Computed values

Calculations on ordered K0.5Na0.5TaSe3 (space group P4/mmm) with GGA-PBEsol yield a mean atomic volume of 25.5 Å³/atom.
With GFN1-xTB (tight binding), we obtain for ordered GaP0.5As0.25Sb0.25 (space group Amm2) (under uniaxial strain of +1.5% in the [100] direction) a mean atomic volume of 24.5 Å³/atom.
Calculations on HfV3O8 (space group Pmmm) with GGA-PBEsol yield a magnetic moment of 0.25 μ_B/atom.
With rev-vdW-DF2, we obtain for ringwoodite (Mg2SiO4) a computed Eg of 5.06 eV. In experiments on Mg2SiO4 (forsterite, Pnma), the band gap is 8.8 eV (298 K, approximate value).
Calculations on Pb2Ga2Te5 (space group P-3m1) with DFT-LDA (remark: doubtful: it includes the strain energy of another functional's geometry) yield an E_form of -0.15 eV/atom.
Calculations on In2AlP3 (space group P-3m1) (33% unlike-species pairs, P3m1 ordering) with PET-OMAD-S (machine-learned potential) yield a mean atomic volume of 18.8 Å³/atom.
Calculations on SnCdS2 (space group R-3m) with GGA-PBEsol yield a mass per unit volume of 5.620 g cm⁻³, a mean distance to the closest neighbouring atom of 2.764 Å, a lattice constant a of 3.976 Å, a length of lattice vector c of 19.12 Å and a mean distance between the cadmium site and the 6 closest atoms of 2.731 Å.
With GGA-PBE, we obtain for SnGeSi4As8 (space group Pm) a DOS near EF (about ±0.4 eV) of 0.267 states/eV per atom.
Calculations on TaWRh3Co3 (space group P-4m2) with GGA-PBEsol (remark: doubtful: it includes the strain energy of another functional's geometry) yield an E_form of -0.28 eV/atom.
Calculations on thortveitite-type Y2Si2O7 (+3% isotropic strain within the (001) plane) with PET-MAD-S 1.6+D3(BJ) (machine-learned potential) yield an elastic strain energy of 14.64 meV/atom and an average in-plane stress (tensile positive) of 5.931 GPa.
Calculations on ordered AlP0.5As0.5 (space group R3m) (under uniaxial strain of -1.5% in the [11-20] direction) with GGA-PBE yield a mean atomic volume of 22.0 Å³/atom.
Calculations on AgAl3 (space group P4/mmm) with DFT-LDA yield a DOS near EF (about ±0.2 eV) of 0.366 states/eV per atom.
With LAK, we obtain for ordered AlP0.25As0.75 (space group Pmm2) a min. optical phonon freq. at Γ (imag. as negative) of 100.9 cm⁻¹.
Calculations on LaCeCu2Sn2 (space group P-6m2) with r²SCAN yield a magnetic moment of 0.17 μ_B/atom.
With SCAN, we obtain for HfSi2 (space group Fm-3m) (remark: doubtful: it includes the strain energy of another functional's geometry) a total-energy difference E − E_Cmcm of 854.5 meV/atom.
With GGA-PBEsol, we obtain for ZrGe3O8 (space group P2/c) (25% unlike-species pairs, P2/c ordering) an E_form of -2.10 eV/atom.
Calculations on Ca6CAs2Te (space group P4/mmm) with MACE-MPA-0 (machine-learned potential) yield a min. optical phonon freq. at Γ (imag. as negative) of -185.5 cm⁻¹.
Calculations on 3C-SiC (space group F-43m) with GGA-PBE yield a shear modulus (VRH average) of 192.7 GPa, an E_Hill of 443.8 GPa, an elastic constant C11 of 390.6 GPa, an elastic constant C12 of 123.3 GPa and an elastic constant C44 of 246.2 GPa. In the lab, SiC (F-43m) shows a shear modulus of 168 GPa (β, ZnS type), a Young's modulus of 440 GPa (3C), a C11 of 395 GPa, a C12 of 136 GPa (3C) and a C44 of 252 GPa (β (zincblende)).
With r²SCAN, we obtain for rock-salt TiN (space group Fm-3m) an E_form of -1.96 eV/atom. Measurements on it find a formation enthalpy of -80.5 kcal/mol, or -1.75 eV/atom (face-centred cubic).
With vdW-DF2, we obtain for Au5Sn (space group R32) a mean atomic volume of 21.5 Å³/atom. In the lab, Au5Sn (R32) shows a volume of 17.88 Å³/atom (diffraction).
Calculations on ordered SnHf0.5Ti0.5O3 (space group Fm-3m) with DFT-LDA yield a mean atomic volume of 12.5 Å³/atom.
Calculations on B4N3P (space group P-6m2) with DFT-LDA yield a direction-averaged hole mass mh (harmonic mean) of 0.071 m_0.
Calculations on WSTe (space group R3m) with DFT-LDA yield an E_form of -0.48 eV/atom.
Calculations on K2WO4 (space group C2/m) (-0.8% biaxial strain in the (001) plane) with PET-OMAD-S (machine-learned potential) yield a mean atomic volume of 18.0 Å³/atom. When unstrained K2WO4 (C2/m) is measured, the volume is 18.36 Å³/atom (diffraction).